Within vdW-DF-C09, a film with its surfaces parallel to the (100) planes of Ga2ZnV (thickness ~9 Å, Nb replacing the outermost V atoms) is found to have a net spin moment of 0.03 μ_B/atom. MnFe2GeN (I4/mcm, No. 140) was studied in r2SCAN meta-GGA, where its net spin moment equals 1.20 μ_B/atom. Ni2Mn3(101) (P4/mmm, No. 123) (t_film = 10.8 Å) was studied in AM05, where its net spin moment equals 2.51 μ_B/atom. VZr4CN4(110) (I4mm, No. 107) (t_film = 6.8 Å) was studied in DFT (PBEsol), where its net spin moment equals 0.07 μ_B/atom. Within HISS, Ce2Br5 (P2_1/m, No. 11) is found to have a net spin moment of 0.43 μ_B/atom. IrFeLaSi2(100) (I-4m2, No. 119) (t_film = 6.1 Å) was studied in HSE06 hybrid DFT, where its net spin moment equals 0.54 μ_B/atom. Ga3Fe2 (P-3m1, No. 164) was studied in HSEsol, where its net spin moment equals 0.96 μ_B/atom. IrCrTi2(110) (Fm-3m, No. 225) (t_film = 4.3 Å) was studied in r2SCAN meta-GGA, where its net spin moment equals 0.89 μ_B/atom. Within HSE06 hybrid DFT, CoRh2(10-10) (P-3m1, No. 164) (t_film = 9.1 Å) is found to have a net spin moment of 1.02 μ_B/atom. Within WC, the (110) surface of CoNi5Cu4 (P4/mmm) (7.0 Å film) is found to have a net spin moment of 0.43 μ_B/atom. Within DFT (PBEsol), the (110) surface of Mn2FeAs (F-43m) (10.0 Å film) (remark: doubtful) is found to have a net spin moment of 0.55 μ_B/atom. Within r2SCAN meta-GGA, Pd6MnMg(100) (I4mm, No. 107) (t_film = 7.8 Å) is found to have a net spin moment of 0.64 μ_B/atom. Within r2SCAN meta-GGA, V3S4 (C2/m, No. 12) (remark: doubtful: the run may have ended in a false, metastable or unconverged electronic or spin state) is found to have a net spin moment of 0.29 μ_B/atom. Within r2SCAN meta-GGA, Al3Cu6Eu2Ba (C2/m, No. 12) is found to have a net spin moment of 1.22 μ_B/atom. Within DFT-LDA, VTiO4(100) (Pmma, No. 51) (t_film = 7.6 Å) is found to have a net spin moment of 0.14 μ_B/atom. Within DFT-LDA, a 2D sheet of MnV2Br6 (C2/m, No. 12) (1-layer) (remark: not the ground state) is found to have a net spin moment of 1.22 μ_B/atom. Within HSE12, HfMnSb2(10-10) (P-3m1, No. 164) (t_film = 3.4 Å) is found to have a net spin moment of 1.22 μ_B/atom. Within r2SCAN meta-GGA, BiMnCa2O6(010) (C2/m, No. 12) (t_film = 5.6 Å) (remark: not the ground state) is found to have a net spin moment of 0.20 μ_B/atom. CoCr5 (Cmmm, No. 65) was studied in DFT-LDA, where its net spin moment equals 0.00 μ_B/atom. AuCuO2 (P6_3/mmc, No. 194) was studied in r2SCAN meta-GGA, where its net spin moment equals 0.42 μ_B/atom. Within HSEsol, PbHgEu(10-10) (P6_3mc, No. 186) (t_film = 8.6 Å) is found to have a net spin moment of 2.39 μ_B/atom. The (110) surface of VNiGa2 (P4/mmm) (5.7 Å film) was studied in DFT (PBEsol) (remark: doubtful), where its net spin moment equals 0.19 μ_B/atom. The (11-20) surface of FeCo2Ni (R3m) (7.4 Å film) was studied in BEEF-vdW, where its net spin moment equals 1.67 μ_B/atom. EuAuAs (P63/mmc) was studied in PBEsol+U+SOC, where its net spin moment equals 2.32 μ_B/atom. Experimentally, it has a saturation moment per atom of 2.273 μB (in a saturating field, in the basal plane, 2 K, vibrating sample magnetometry).